{"compound": "NaAuTe", "space_group": "F-43m", "method": "DFT (LDA)", "formation enthalpy [eV atom⁻¹]": -0.48}
{"compound": "Ir2EuBaGe6", "space_group": "Amm2", "method": "DFT-r2SCAN", "polycrystalline longitudinal sound velocity [km/s]": 4.214, "polycrystalline shear wave velocity [km/s]": 2.319, "elastic Debye temperature θ_D [K]": 281.2}
{"compound": "ScSb2Se2S2Br", "space_group": "C2/m", "system": "uniaxial strain ∥ [010]: +2%, transverse dimensions constant", "method": "rVV10", "calculated band gap [eV]": 1.14}
{"compound": "BaCa2O3", "space_group": "Immm", "system": "on the lattice of BaSr2O3", "method": "DFT-r2SCAN", "remark": "without LO-TO splitting", "highest optical phonon frequency at Γ [1/cm]": 333}
{"compound": "CaCu4P2", "space_group": "R-3m", "method": "MACE-MPA-0 (machine-learned potential)", "G_VRH [GPa]": 36.68, "E_VRH [GPa]": 97.89, "C11 [GPa]": 178.8, "C12 [GPa]": 91.72, "C13 [GPa]": 46.53, "C33 [GPa]": 166.4}
{"compound": "Sn5Ag", "space_group": "Cmmm", "method": "DFT (LDA)", "remark": "without LO-TO splitting", "highest optical phonon frequency at Γ [1/cm]": 108}
{"compound": "NiTiSi4", "space_group": "R-3m", "system": "ε_[11-20] = +0.75%, uniaxial", "method": "DFT-HSE06", "DOS within ~0.2 eV of E_F [states/eV per atom]": 0.262, "energy difference ΔE with respect to the unstrained lattice [meV atom⁻¹]": 0.372, "σ (uniaxial, tension positive) [GPa]": 1.143}
{"compound": "Ni5Zr", "space_group": "Cmmm", "system": "using the TiNi5 cell parameters", "method": "DFT-r2SCAN", "DOS within ~0.2 eV of E_F [states/eV per atom]": 0.870}
{"compound": "Ag4PtPd3", "space_group": "C222", "method": "DFT-r2SCAN", "density [g/cm3]": 12.25, "⟨d_NN⟩ [Å]": 2.814, "length of lattice vector a [Å]": 5.678, "length of lattice vector b [Å]": 7.962, "lattice parameter c [Å]": 5.673, "mean nearest-neighbour (NN) distance of palladium for a coordination number of 12 [Å]": 2.831}
{"compound": "ZnPb3Se3Te", "space_group": "R3m", "method": "DFT (LDA)", "remark": "doubtful: it includes the strain energy of another functional's geometry", "formation enthalpy [eV atom⁻¹]": -0.37}
{"compound": "Si3P4", "space_group": "Fd-3m", "method": "DFT-HSE06", "remark": "doubtful: it includes the strain energy of another functional's geometry", "formation enthalpy [eV atom⁻¹]": 0.01}
{"compound": "LuScSe2", "space_group": "R3m", "method": "optB86b-vdW", "average volume per atom [Å³ per atom]": 21.2}
{"compound": "CdLuNO", "space_group": "Pmma", "system": "on the lattice of MgLuNO", "method": "r2SCAN+D4", "remark": "doubtful", "static dielectric constant κ": 12.3}
{"compound": "SnAg2BeSe4", "space_group": "I-42m", "method": "DFT-PBEsol", "C33 [GPa]": 87.16, "C44 [GPa]": 24.12, "ν_H": 0.360, "polycrystalline longitudinal sound velocity [km/s]": 3.816, "polycrystalline shear wave velocity [km/s]": 1.783, "elastic Debye temperature θ_D [K]": 207.7}
{"compound": "MoZrN2", "space_group": "Amm2", "method": "DFT-r2SCAN", "remark": "doubtful", "λ": 0.208, "electronic mean free path at T = 300 K [nm]": 8.152}
{"compound": "Si3C", "space_group": "P-3m1", "method": "DFT (LDA)", "average volume per atom [Å³ per atom]": 14.3}
{"compound": "Ga6P3As2Sb", "space_group": "P-4m2", "method": "GFN1-xTB (tight binding)", "lowest optical-branch frequency at the BZ center (negative for an imaginary mode) [1/cm]": 35.26}
{"compound": "Ga3InSb4", "space_group": "I-42m", "method": "PET-OMAD-S+D3(BJ) (machine-learned potential)", "elastic Debye temperature θ_D [K]": 221.4}
{"compound": "RuTaAs", "space_group": "F-43m", "method": "evGW0@r2SCAN", "calculated E_g^dir [eV]": 1.535}
{"compound": "InAl3N2As2", "space_group": "P3m1", "system": "on the lattice of GaAl3N2As2", "method": "PET-OMAD-S (machine-learned potential)", "remark": "without LO-TO splitting", "highest optical phonon frequency at Γ [1/cm]": 702}
{"compound": "SnIrMnTi", "space_group": "F-43m", "method": "mBEEF", "m_e* [m_e]": 2.85}
{"compound": "Zn2HgBeMg2S6", "space_group": "C2", "method": "DFT-r2SCAN", "average high-frequency dielectric constant": 5.181, "directionally averaged long-wavelength refractive index": 2.276}
{"compound": "cristobalite-like BPO4", "system": "at 12 GPa", "method": "DFT-r2SCAN", "bulk modulus B [GPa]": 111, "experiment": "BPO4 (I-4): bulk modulus = 56 GPa (powder, high-pressure X-ray diffraction)"}
{"compound": "BaPt2Ni", "space_group": "R-3m", "system": "on the lattice of BaIr2Ni", "method": "DFT-r2SCAN", "DOS within ~0.2 eV of E_F [states/eV per atom]": 0.745, "mean magnitude of the group velocity on the Fermi surface [10⁵ m/s]": 4.874, "free-carrier plasma energy averaged over all directions [eV]": 5.295, "unscreened plasma energy in the basal plane [eV]": 6.350, "c-axis Drude plasma frequency [eV]": 1.864, "directionally averaged resistivity–mean free path product [10⁻¹⁶ Ω m²]": 10.59}